Computed values

Q: What does r2SCAN+rVV10 give for Bi2PtO6 (bismuth platinum oxide) (#15)?
A: The volume per atom is 12.7 Å³ per atom.

Task: estimate the r2SCAN+U result for iron(III) antimonate (#113).
Answer: volume per atom 11.1 Å³ per atom

Q: What does r2SCAN+rVV10 give for the Zr-Bi compound ZrBi2 (#58) (NSP calculation)?
A: The volume per atom is 26.9 Å³ per atom.

Task: estimate the r2SCANh result for Cr2ReO5 (chromium rhenium oxide) (#15).
Answer: volume per atom 10.4 Å³ per atom

Task: estimate the r2SCAN+U result for vanadium dioxide(M1) (#14) (NSP calculation).
Answer: volume per atom 9.7 Å³ per atom
Experiment gives VO2 (P21/c) a volume of 9.79 Å³/atom (diffraction).

Task: estimate the r2SCAN result for μ-Nb6Co7.
Answer: volume per atom 13.9 Å³ per atom

Task: estimate the r2SCAN+rVV10 result for InSiS (#166).
Answer: volume per atom 23.3 Å³ per atom

Q: What does r2SCAN give for Ru2CuSn (Ama2)?
A: The volume per atom is 15.4 Å³ per atom.